Calculated properties

We ran DFT (r2SCAN) on RbCeSe₄ (#125) and found that its ΔHf is -1.37 eV atom⁻¹.
We ran DFT (r2SCAN) on Sr₂TiReO₆ (#225) and found that its D_calc is 6.86 g cm⁻³, its energy relative to competing phases is 18 meV atom⁻¹ and its crystal binding energy relative to isolated atoms is 6.18 eV atom⁻¹.
We ran hybrid DFT (HSE06) on Rb₂LiScSb₂ (#72) and found that its calculated band gap Eg is 1.52 eV.
When cubic Rb₂S is calculated with G0W0@r²SCAN, the calculated Eg,dir − Eg (G0W0, no excitonic effects) is 0.38 eV.
We ran hybrid DFT (HSE06) on CsK₃O₂ (#164) and found that its calculated minimum direct energy gap is 2.29 eV, its D_calc is 2.87 g cm⁻³ and its energy relative to competing phases is 29 meV atom⁻¹.
We ran DFT (PBE) on LiRhBe₄ (#216) and found that its atomic volume is 9.4 Å^3/atom.
When LuAlO3 (Imma) is calculated with DFT (r2SCAN), the atomic volume is 9.9 Å^3/atom.
When ZrCo (#63) is calculated with DFT (r2SCAN), the ΔHf is -0.21 eV atom⁻¹. Experiment gives ZrCo (Pm-3m) a formation enthalpy of -71.6 kJ/mol (298 K, direct synthesis calorimetry).
We ran DFT (r2SCAN) on ZnBe₂N₂ (#119) and found that its ΔHf is -0.81 eV atom⁻¹.
When RbRuCl₆ (#148) is calculated with r²SCAN+rVV10, the D_calc is 3.25 g cm⁻³ and the crystal binding energy relative to isolated atoms is 3.09 eV atom⁻¹.
We ran DFT (r2SCAN) on PaRu2Ga (P63/mmc) and found that its atomic volume is 17.4 Å^3/atom.
When GdZnPO (#166) is calculated with hybrid DFT (HSE06), the D_calc is 6.59 g cm⁻³.